- Zr2Pt2GaSb in I-42d: DFT-PBEsol calculated E_g (direct) 1.090 eV
- Ge5STe4 in R3m: DFT-HSE06 calculated E_g (direct) 1.549 eV
- ScCoH6 in R-3m: DFT-HSE06 calculated E_g (direct) 2.050 eV
- NaSbTe2 in R-3m: DFT-HSE06 calculated E_g (direct) 1.482 eV; vs experiment: NaSbTe2 (alloy, Fm-3m): band gap 0.47 eV